With rSCAN, we obtain for Al2Sc3BN6 (#156) an average electron effective mass of 0.72 m0. With MACE-MPA-0 (machine-learned potential), we obtain for Pb3SnTi2O9 (Cmmm) a lowest Γ-point phonon frequency excluding acoustic modes (imaginary reported as negative) of -168.3 cm-1. With PET-OMAD-S (machine-learned potential), we obtain for ordered PtIn1.5Ga0.5 (#115) an average volume per atom of 20.6 A^3/atom. With r2SCAN+rVV10, we obtain for SnLuPBr (#160) (remark: doubtful: it includes the strain energy of another functional's geometry) a formation energy of -1.00 eV atom⁻¹. Calculations on Sn4S5Se3 (Cm) with DFT-PBE (remark: doubtful: it includes the strain energy of another functional's geometry) yield a formation energy of -0.41 eV atom⁻¹. With vdW-DF-cx, we obtain for an atomically thin sheet of ordered Hf0.5Zr0.5Se5 (both in-plane lattice constants changed by -0.5%) a WF of 5.00 eV. Calculations on willemite-II silicon nitride (uniaxially strained by +1.5% along [001]) with GFN1-xTB (tight binding) (remark: doubtful) yield a directional harmonic mean hole mass ⟨1/mh*⟩⁻¹ of 2.428 m0. With DFT-PBE, we obtain for ordered RuGe0.5Si0.5 (#31) a calculated density of 8.770 g/cm³, a mean nearest-neighbor separation of 2.476 Å, an a of 3.018 Å, a b-axis length of 5.905 Å, a unit cell dimension c of 6.435 Å and a mean bond length between the Ru site and its 10 nearest neighbours of 2.687 Å. Calculations on moganite (silicon dioxide) (uniaxially strained by +2% along [001]) with non-SCC DFTB (tight binding) yield an average volume per atom of 12.9 A^3/atom. Measurements on unstrained SiO2 (C2/c) find a volume of 12.67 Å³/atom (298 K, diffraction). With PET-MAD-S 1.6+D3(BJ) (machine-learned potential), we obtain for antimony(III) telluride (Sb2Te3) (#166) ((0001) plane strained biaxially by +2%, remaining dimensions unchanged) a lowest Γ-point phonon frequency excluding acoustic modes (imaginary reported as negative) of 50.68 cm-1. With DFT-PBE, we obtain for MoTa3O6 (#146) a mean density of states in a window of roughly ±0.2 eV centred on EF of 0.537 states/eV per atom. Calculations on sodium metasilicate (Na2SiO3) (#36) with PBEsol+D3 (remark: doubtful) yield a directional harmonic mean hole mass ⟨1/mh*⟩⁻¹ of 3.247 m0. With DFT-PBE, we obtain for wurtzite silicon carbide (under biaxial strain of +1.5% in the (0001) plane) a lowest Γ-point phonon frequency excluding acoustic modes (imaginary reported as negative) of 257.4 cm-1. Calculations on cobalt arsenide (CoAs) (#62) with DFT-PBEsol yield a Debye temperature (elastic) of 455.7 K. When it is measured, the Debye temperature is 397 K (orthorhombic MnP-type, single crystal, calorimetric, heat capacity). With DFT (LDA), we obtain for Al2B3N2P3 (#8) (uniaxially strained by -1.5% along [010]) an average volume per atom of 11.5 A^3/atom. Calculations on MoPt2 (Immm) with DFT-PBE yield an average volume per atom of 15.4 A^3/atom. As measured, it has a volume of 14.77 Å³/atom (diffraction).